formula & symmetry & method & lattice parameter a [Å] & lattice parameter c [Å] & measured \\
\hline
CNb$_{2}$Sn MAX phase & P6$_{3}$/mmc & BLYP & 3.337 & 13.942 & a = 3.238 Å (powder, X-ray diffraction) \\